DFT results

α-Sn by r²SCAN+rVV10 => V/N 34.9 Å³/atom [measured: volume = 34.19 Å³/atom (diffraction)]
HfSiC2 in R3m, +0.5% (0001) biaxial strain by DFT (LDA) => V/N 12.8 Å³/atom
bcc Nb by DFT (LDA) => V/N 17.2 Å³/atom [measured: volume = 18.07 Å³/atom (diffraction)]
c-BN, -2.4% [110] uniaxial strain by DFT-PBEsol => V/N 5.7 Å³/atom [measured: unstrained BN (F-43m): volume = 5.91 Å³/atom (diffraction)]